| Compound | Symmetry | Theory | Remark | Result | experiment |
|---|---|---|---|---|---|
| Cu2NiSn | F-43m | PBEsol | - | V/N 13.3 Å³ per atom | Cu2NiSn (Fm-3m): volume = 13.26 Å³/atom (diffraction) |
| Ni₅Cu₃In₄ | #156 | r2SCAN | doubtful: it includes the strain energy of another functional's geometry | formation energy from the elements -0.03 eV per atom | - |